{"compound": "D019 Fe3Ga", "space_group": "P63/mmc", "system": "uniaxial ε_[0001] = +2%, ε⊥ = 0", "method": "r2SCAN", "net spin moment [μB/atom]": 1.81}
{"compound": "triclinic C10H6Cl2N2S2", "space_group": "P-1", "system": "pressure: 3 GPa", "method": "rVV10", "atomic volume [Å³ per atom]": 10.8, "experiment": "C10H6Cl2N2S2 (P-1) at ambient pressure: volume = 12.72 Å³/atom (153 K, diffraction)"}
{"compound": "rhombohedral NaAg2PCl6", "space_group": "R3", "method": "BLYP+D3", "remark": "doubtful: it includes the strain energy of another functional's geometry", "enthalpy of formation [eV per atom]": -1.05}
{"compound": "YCuAl4Ge2", "space_group": "R-3m", "method": "AM05", "density of states N(E) averaged over approximately EF ± 0.2 eV [states/eV per atom]": 0.175}
{"compound": "orthorhombic YGe3", "space_group": "Cmcm", "system": "biaxially strained by -1% in the (100) plane", "method": "SevenNet-l3i5 (machine-learned potential)", "atomic volume [Å³ per atom]": 20.8}
{"compound": "monoclinic In5N2Sb3", "space_group": "Cm", "method": "PET-MAD-S 1.6 (machine-learned potential)", "enthalpy of formation [eV per atom]": 0.06}
{"compound": "V8Au", "space_group": "I4/mmm", "system": "+2% uniaxial strain along [001]", "method": "SCAN+rVV10", "calculated bandgap [eV]": 0.00}
{"compound": "monoclinic Sr2V2O7", "space_group": "C2/m", "method": "MS2", "remark": "doubtful: it includes the strain energy of another functional's geometry", "enthalpy of formation [eV per atom]": -2.77}
{"compound": "tetragonal ordered MgS0.8Te0.2", "space_group": "I-4", "method": "HSE06", "calculated bandgap [eV]": 3.86}
{"compound": "tetragonal Hg2SiSe4", "space_group": "I-42m", "method": "r2SCAN", "direction-averaged hole mass mh (harmonic mean) [mₑ]": 0.570, "Voigt–Reuss–Hill shear modulus [GPa]": 13.51, "Young's modulus (Voigt–Reuss–Hill average) [GPa]": 35.44, "stiffness matrix element C11 [GPa]": 43.52, "stiffness matrix element C12 [GPa]": 19.55}
{"compound": "tetragonal ordered Cs0.5K0.5HBr2", "space_group": "I422", "method": "TPSSh", "calculated bandgap [eV]": 5.46}
{"compound": "Hf6AlGaN", "space_group": "P3m1", "method": "vdW-DF-C09", "calculated bandgap [eV]": 0.00}
{"compound": "ZrHfSi", "space_group": "I4/mmm", "method": "PET-OMat-S (machine-learned potential)", "atomic volume [Å³ per atom]": 19.4}
{"compound": "tetragonal CaPt2GeSi", "space_group": "P4/nmm", "method": "r2SCAN", "atomic volume [Å³ per atom]": 18.1}
{"compound": "tetragonal Rb2TeCl4Br2", "space_group": "I4/mmm", "system": "uniaxial strain ε = +0.8% along [110]", "method": "PBEsol+D3", "calculated bandgap [eV]": 2.26}
{"compound": "trigonal InSiO3", "space_group": "P-31m", "system": "uniaxial strain ε = -3% along [1-100]", "method": "r2SCAN", "direction-averaged hole mass mh (harmonic mean) [mₑ]": 1.004, "E_strained − E_unstrained [meV atom⁻¹]": 8.015, "uniaxial stress (+ tensile, − compressive) [GPa]": -6.177}
{"compound": "trigonal Ni5Cu7", "space_group": "P3m1", "system": "+2.4% biaxial (0001) strain at constant perpendicular cell length", "method": "PBEsol", "density of states N(E) averaged over approximately EF ± 0.4 eV [states/eV per atom]": 0.980, "spin polarization P close to the Fermi level [%]": -35.38, "largest on-site spin moment [μB]": 0.469, "E_strained − E_unstrained [meV atom⁻¹]": 16.11, "direction-averaged in-plane stress σip (positive for tension) [GPa]": 9.471}
{"compound": "monoclinic Ag2GeS3", "space_group": "Cc", "method": "r2SCAN", "unit-cell parameter a [Å]": 6.733, "length of lattice vector b [Å]": 12.36, "lattice constant c [Å]": 6.638, "density [g cm⁻³]": 4.800, "mean distance to the closest neighbouring atom [Å]": 2.308, "lattice angle β of the conventional cell [deg]": 105.5, "experiment": "Ag2GeS3 (orthorhombic, Cmc21): density = 4.828 g/cm³ (calculated from lattice parameters, X-ray)"}
{"compound": "In3NAs2", "space_group": "Imm2", "method": "SevenNet-l3i5 (machine-learned potential)", "atomic volume [Å³ per atom]": 23.8}
{"compound": "orthorhombic CdGa3", "space_group": "Cmmm", "method": "r2SCAN", "largest Ga–ligand distance in the first coordination shell [Å]": 3.152}
{"compound": "TiTaRuCo3", "space_group": "R3m", "method": "r2SCAN", "calculated bandgap [eV]": 0.00}
{"compound": "tetragonal Sc4IrCo", "space_group": "P4/mmm", "method": "TPSS", "atomic volume [Å³ per atom]": 19.3}
{"compound": "monoclinic Cu2HgSnSeS2Te", "space_group": "Cm", "method": "PET-OMAD-S (machine-learned potential)", "bulk modulus [GPa]": 61}
{"compound": "trigonal NbSnS3Se", "space_group": "P3m1", "method": "optB86b-vdW", "density of states N(E) averaged over approximately EF ± 0.2 eV [states/eV per atom]": 0.390}
{"compound": "hcp Ta", "space_group": "P63/mmc", "method": "PBEsol+SOC", "density of states N(E) averaged over approximately EF ± 0.2 eV [states/eV per atom]": 1.328, "Fermi-surface average of vF [10⁵ m/s]": 4.640}
{"compound": "orthorhombic Zr2Zn3Al3", "space_group": "Pmmm", "system": "biaxially strained by -1.5% in the (100) plane", "method": "GAM", "atomic volume [Å³ per atom]": 16.4}
{"compound": "tetragonal Co4Pd4Ni", "space_group": "I4/mmm", "method": "MACE-MPA-0 (machine-learned potential)", "stiffness matrix element C44 [GPa]": 109.2, "Poisson's ratio (Hill)": 0.304, "polycrystalline longitudinal elastic wave velocity vl [km s⁻¹]": 5.253, "polycrystalline shear wave velocity [km s⁻¹]": 2.786, "Debye temperature from elastic wave velocities [K]": 392.7}
{"compound": "La4Ni8CuAgSb6", "space_group": "I-42m", "method": "BEEF-vdW", "calculated bandgap [eV]": 0.00}
{"compound": "chalcopyrite AgGaS2", "method": "PBEsol", "bulk modulus [GPa]": 72, "experiment": "bulk modulus = 60 GPa (chalcopyrite)"}
{"compound": "monoclinic Ag2ZnSiO4", "space_group": "Pc", "system": "biaxially strained by -0.8% in the (001) plane", "method": "PBEsol", "atomic volume [Å³ per atom]": 12.7, "experiment": "unstrained Ag2ZnSiO4 (Pc): volume = 12.98 Å³/atom (diffraction)"}
{"compound": "In3GaS4", "space_group": "Cm", "system": "+1% biaxial strain in the (100) plane", "method": "HSE06+D3(BJ)", "calculated lowest direct bandgap [eV]": 1.540}
{"compound": "orthorhombic Mo2AsN", "space_group": "Pmm2", "method": "rSCAN", "remark": "doubtful: it includes the strain energy of another functional's geometry", "enthalpy of formation [eV per atom]": -0.15}